| Formula | Symmetry | measured | Method | Remark | Theoretical energy gap [eV] |
|---|---|---|---|---|---|
| ErOBr | R-3m, #166 | - | GGA-PBE | 4f levels left out | 3.75 |
| Bi2S3 | Pnma | band gap 1.3 eV (orthorhombic) | r2SCAN+D4 | - | 1.32 |
| Li<sub>2</sub>PdO<sub>2</sub> | Immm, #71 | - | r2SCAN+rVV10 | - | 1.62 |
| PbV<sub>2</sub>O<sub>6</sub> (lead(II) metavanadate) | C2/m, #12 | PbV2O6 (Pnma): band gap 2.6 eV | r²SCAN | - | 2.01 |
| InAlSi2Se6 | P1 | - | HSE | - | 3.10 |
| LaRhTe | Pnma, #62 | - | r²SCAN | - | 0.00 |
| Li<sub>3</sub>FeN<sub>2</sub> (lithium nitridoferrate(III)) | Ibam, #72 | - | HSE | - | 3.13 |
| CaNpNi<sub>8</sub>B<sub>2</sub> | P6/mmm, #191 | - | r²SCAN | - | 0.00 |